Simulation summary

Within PET-OMat-S (machine-learned potential), ilmenite-type MnGeO3 (space group R-3) (+0.8% biaxial strain in the (0001) plane) is found to have a V/N of 11.0 Å^3/atom. In the lab, unstrained MnGeO3 (Pbca) shows a volume of 12.20 Å³/atom (diffraction).